{"formula": "Pt4Ni4Pd3Si5", "sg": "Pm", "case": "+1.5% shear strain between [010] and [001]", "xc": "DFT-PBEsol", "mean nearest-neighbour distance [Å]": 2.337, "minimum distance from Pd to its nearest neighbors [Å]": 2.374, "longest Pd–X distance (X = first-shell neighbor) [Å]": 2.982}
{"formula": "S", "sg": "Pbam", "xc": "DFT (LDA)", "volume [A^3/atom]": 19.0, "lab value": "S (Fddd): volume = 26.15 Å³/atom (293 K, diffraction)"}